DFT results

scandium titanium nitride (ScTi₅N₆) (space group C2/m); r2SCAN; atomic volume: 9.7 Å3/atom
Ba₄OF₆ (space group P4₂/nmc); r2SCAN+rVV10; atomic volume: 21.2 Å3/atom
La18Ni12O41 (space group Cm); r2SCAN; atomic volume: 12.8 Å3/atom
β-silver(I) molybdate; r2SCAN+U+rVV10; atomic volume: 14.1 Å3/atom [measured: volume 14.45 Å³/atom (298 K, diffraction)]
barium lanthanum oxide (Ba₄LaO₅) (space group I4); r2SCAN; atomic volume: 20.3 Å3/atom
intermetallic Zr₅CuPb₃ (space group P6₃/mcm); r2SCAN+rVV10; atomic volume: 21.6 Å3/atom
intermetallic BaPtIn₂ (space group Cmcm); r2SCAN; atomic volume: 27.1 Å3/atom
Au2Ga2Sn (space group P63/mmc); r2SCAN; atomic volume: 20.4 Å3/atom